DFT results

Compound	Space group	Case	Functional	Theoretical band gap [eV]	measured
trirutile-type NiTa2O6	-	DFT+U geometry obtained with the r2SCAN functional	G0W0 from r²SCAN with spin-orbit coupling	3.90	-
SrSeO4	P21/c, No. 14	at the r²SCAN equilibrium geometry	HSE06	5.95	-
chalcopyrite CuInSe2	I-42d	-	PBE0	1.44	band gap = 1.04 eV (chalcopyrite)
γ'-Bi2MoO6	-	-	r²SCAN	2.90	Bi2MoO6 (orthorhombic gamma (Aurivillius), Pca21): band gap = 2.64 eV (powder, UV-visible diffuse reflectance)
KH	Fm-3m	-	HSEsol	4.35	-
HgCr2S4	Fd-3m	on the r2SCAN structure	CAM-B3LYP	3.58	optical gap = 1.4 eV (spinel, 298 K)
Li(H2SeO3)(HSeO3)	Pc	on the r2SCAN structure	CAM-B3LYP	9.07	optical gap = 4.9 eV (single crystal, 298 K, approximate value, optical absorption edge)
CaTaO2N	Pmc21, No. 26	-	HSE06, corrected for spin-orbit coupling	2.71	CaTaO2N (orthorhombic perovskite, Pnma): band gap = 2.47 eV (powder, UV-vis diffuse reflectance)
Cu3PS4	Pmn21, No. 31	at the r²SCAN equilibrium geometry	HISS	2.72	-
Ba3Cr2O8	R-3m	-	LDA	0.00	-
TiCl4	P21/c	-	r²SCAN0	5.87	-
sursassite (Mn2Al3Si3O11(OH)3)	-	-	PBE0	5.94	-
Rb(H2SeO3)(HSeO3)	P212121, No. 19	at the r²SCAN equilibrium geometry	r²SCANh	5.42	optical gap = 4.84 eV (single crystal, 293 K, optical absorption edge)
Cs2Ag2TiS4	P42/mcm, No. 132	-	r²SCAN+D4	1.79	band gap = 2.44 eV (optical absorption)
Fe2GeO4	Fd-3m	-	PBE0	2.91	optical gap = 2.3 eV (spinel, single crystal, approximate, optical absorption edge)
Bi2ZnB2O7	Pba2, No. 32	at the r²SCAN equilibrium geometry	LC-ωPBE	8.65	Bi2ZnB2O7 (phase not stated): band gap = 3.03 eV
α-Mg3Sb2	-	r2SCAN+rVV10 optimized structure	G0W0 from HSE06	0.97	band gap = 0.82 eV (0 K)
ZrSnS3	Pnma, No. 62	-	optB86b-vdW	0.89	band gap = 1.16 eV (powder, optical measurement)
Mg3Al2Si3O12	Ia-3d	on the r2SCAN structure	B3LYP	7.52	band gap = 8.7 eV (pyrope, 300 K, normal-incidence specular reflectance)
Na2ZnGe2Se6	I4/mcm	on the r2SCAN+rVV10 structure	mTASK	2.33	Na2ZnGe2Se6 (tetragonal): band gap = 2.36 eV
CuNb3O8	P21/c, No. 14	-	r²SCAN	0.84	band gap = 1.27 eV (powder, optical absorption edge)
AgPd(IO3)3	P-1, No. 2	at the r²SCAN equilibrium geometry	r²SCAN0	4.34	-
SbAs	R3m, No. 160	-	optB86b-vdW	0.00	band gap = 0 eV (metallic, no gap)
Bi2CdS4	C2/m, No. 12	-	OFR2	1.44	-